| crystal | space group | case | method | remark | result | experiment |
|---|---|---|---|---|---|---|
| Mg2Cd2Se3Te | C2 | - | r2SCAN+rVV10 | - | calculated widest gap in the density of states around E_F 1.928 eV; calculated HOMO-LUMO gap 1.928 eV | - |
| LaLiPtSn | F-43m | iridium dopant on a platinum site, 1 in every 8 substituted | HSE06 | - | calculated widest gap in the density of states around E_F 0.895 eV; calculated HOMO-LUMO gap 0.000 eV | - |
| alpha-BaHfO8P2 | - | arsenic dopant on an oxygen site (site 3 of 3), 1 in every 32 substituted | r2SCAN+rVV10 | - | calculated widest gap in the density of states around E_F 2.357 eV; calculated HOMO-LUMO gap 1.414 eV | - |
| Pt2S4Se2Sn | P3m1 | neutral selenium-on-tin antisite defect, calculated in a cell of 36 atoms | HISS | - | calculated widest gap in the density of states around E_F 1.512 eV; calculated HOMO-LUMO gap 1.512 eV | - |
| monoclinic wolframite scandium orthoniobate | - | molybdenum dopant on a niobium site, 1 in every 4 substituted | RS-DDH | doubtful | calculated widest gap in the density of states around E_F 2.424 eV | undoped ScNbO4 (monoclinic wolframite-type, P2/c): band gap 4.8 eV (powder, UV-vis diffuse reflectance) |
| ZnCrAlS4 | Imma | neutral S vacancy (next to 1 Al, 2 Cr and 1 Zn), 28-atom cell | HISS | - | calculated widest gap in the density of states around E_F 1.431 eV; calculated HOMO-LUMO gap 1.431 eV; net spin magnetization integrated over the cell 12 Bohr magnetons; highest spin magnetic moment among all atomic sites 3.081 Bohr magnetons | - |
| platinum(IV) selenide | - | chlorine dopant on a selenium site in a sheet, x_Cl = 4.17% | HSE06 | - | calculated widest gap in the density of states around E_F 1.655 eV; calculated HOMO-LUMO gap 0.000 eV | - |
| double perovskite Ba2O6SbY | Fm-3m | erbium dopant on an yttrium site, 1 in every 4 substituted | r2SCAN+SOC | - | calculated widest gap in the density of states around E_F 1.183 eV; calculated HOMO-LUMO gap 0.565 eV | - |
| MoSSe3W | Pmm2 | neutral molybdenum-on-selenium antisite defect (site 2 of 3), calculated in a cell of 48 atoms | HISS | doubtful | calculated widest gap in the density of states around E_F 1.530 eV; calculated HOMO-LUMO gap 1.530 eV; net spin magnetization integrated over the cell 2 Bohr magnetons; highest spin magnetic moment among all atomic sites 2.183 Bohr magnetons | - |
| Ge2Si | C2221 | - | PBE0 | - | calculated widest gap in the density of states around E_F 1.802 eV; calculated HOMO-LUMO gap 1.802 eV | - |
| Na2CaZn2O4 | C2/m | neutral O vacancy (next to 1 Zn), 27-atom cell | r2SCAN | - | calculated widest gap in the density of states around E_F 1.879 eV; calculated HOMO-LUMO gap 1.879 eV | - |
| yttrium vanadate | I41/amd | aluminum dopant on a vanadium site, 1 in every 6 substituted | DD-r2SCANH | - | calculated widest gap in the density of states around E_F 2.770 eV; calculated HOMO-LUMO gap 0.000 eV; net spin magnetization integrated over the cell 2 Bohr magnetons; highest spin magnetic moment among all atomic sites 0.425 Bohr magnetons | undoped YVO4 (I41/amd): band gap 3.5 eV (host of activated phosphor) |
| dicalcium germanate | Fddd | aluminum dopant on a germanium site, 1 in every 6 substituted | HISS | - | calculated widest gap in the density of states around E_F 5.000 eV; calculated HOMO-LUMO gap 0.738 eV; net spin magnetization integrated over the cell 1 Bohr magnetons; highest spin magnetic moment among all atomic sites 0.230 Bohr magnetons | - |
| C5GeSi5Sn | P3 | - | DD-r2SCANH | - | calculated widest gap in the density of states around E_F 2.727 eV; calculated HOMO-LUMO gap 2.727 eV | - |
| Br5Cs3Li2 | Cm | iodine dopant on a bromine site (3-fold site), 1 in every 15 substituted | HSE06 | - | calculated widest gap in the density of states around E_F 5.004 eV; calculated HOMO-LUMO gap 5.004 eV | - |
| O7Sn2Sr3 | Cmcm | bromine dopant on an oxygen site (site 1 of 4), 1 in every 28 substituted | PBEsol | - | calculated widest gap in the density of states around E_F 1.892 eV; calculated HOMO-LUMO gap 0.000 eV | - |
| CdSSeZn | Pmm2 | boron dopant on a zinc site (site 2 of 3), 1 in every 6 substituted | HSE06 | doubtful: a missing or small moment may come from starting with too little spin, or none | calculated widest gap in the density of states around E_F 1.534 eV; net spin magnetization integrated over the cell 0.000 Bohr magnetons; highest spin magnetic moment among all atomic sites 0.000 Bohr magnetons | Cd0.5Zn0.5S0.5Se0.5 (wurtzite, P63mc): band gap 2.45 eV (film, 300 K, optical transmission) |
| Ag6ClF3Mo2O7 | P3m1 | neutral vacancy on the oxygen sublattice (site 1 of 3), calculated in a cell of 38 atoms | evGW0@r2SCAN | - | calculated widest gap in the density of states around E_F 3.241 eV; calculated HOMO-LUMO gap 3.241 eV | - |
| GeO8SrV2 | P-3 | - | LDA+U | - | calculated widest gap in the density of states around E_F 3.371 eV; calculated HOMO-LUMO gap 3.371 eV | - |
| trilithium tantalate | P2/c | magnesium dopant on a lithium site (site 3 of 3), 1 in every 12 substituted | HSE06 | - | calculated widest gap in the density of states around E_F 4.878 eV; calculated HOMO-LUMO gap 0.167 eV; net spin magnetization integrated over the cell 1 Bohr magnetons; highest spin magnetic moment among all atomic sites 0.296 Bohr magnetons | undoped Li3TaO4 (alloy, Fm-3m): band gap 4.65 eV |
| Cs2PtCl2Br2 | Pmm2 | neutral Pt-on-Br antisite, 28-atom cell | WC | doubtful | calculated widest gap in the density of states around E_F 1.236 eV | - |
| Al6AsP2Sb3 | P3m1 | selenium dopant on an antimony site (site 1 of 3), 1 in every 12 substituted | AM05 | - | calculated widest gap in the density of states around E_F 0.231 eV; calculated HOMO-LUMO gap 0.000 eV | - |
| Pt5S4Se6 | P3m1 | - | HSE06+D3(BJ) | - | calculated widest gap in the density of states around E_F 0.351 eV; calculated HOMO-LUMO gap 0.351 eV | - |
| barium monouranate | Pbcm | lead dopant on a barium site, 1 in every 4 substituted | DD-r2SCANH | - | calculated widest gap in the density of states around E_F 4.650 eV; calculated HOMO-LUMO gap 4.650 eV | - |